r2SCAN predicts that orthorhombic MoW2Ta (Immm, orthorhombic) (under an applied pressure of 8 GPa) has a min. optical phonon freq. at Γ (imag. as negative) of 159.8 cm^-1.

PET-OMAD-S (machine-learned potential) predicts that trigonal BiSrAsO6 (P312, trigonal) (biaxial ε_∥ = -2.4%, (0001) plane) has a min. optical phonon freq. at Γ (imag. as negative) of 103.2 cm^-1.

SG4 gives monoclinic ordered Hf0.25Zr0.75Ga (Cm, monoclinic) an atomic volume of 18.6 Å3/atom.

LDA gives rhombohedral Al7As2Sb5 (R3m, rhombohedral) a calculated smallest direct gap of 0.387 eV.

PET-OMAD-S (machine-learned potential) predicts that orthorhombic Au4TiMg (Cmmm, orthorhombic) has a min. optical phonon freq. at Γ (imag. as negative) of 23.56 cm^-1.

rVV10 gives triclinic Pt2Se2ClF3 (P1, triclinic) (remark: doubtful) an average electron effective mass of 1.03 m_0.

r2SCAN+rVV10 predicts that monoclinic Pt2WSe4Te2 (C2/m, monoclinic) has an atomic volume of 23.1 Å3/atom.

r2SCAN gives Mg2C3 (Pnnm) (-1.2% biaxial strain in the (001) plane) an a-axis lattice constant of 5.200 Å, a cell parameter along the b axis of 6.326 Å, a c of 3.756 Å, a density of 2.275 g cm⁻³, an average nearest-neighbor distance of 1.663 Å and a shortest bond length from C to its first coordination sphere of 1.321 Å. When Mg2C3 (Pnnm) is measured, a = 5.279 Å (powder X-ray diffraction, on the paper's own axes). When unstrained Mg2C3 (Pnnm) is measured, the density is 2.204 g/cm³ (X-ray).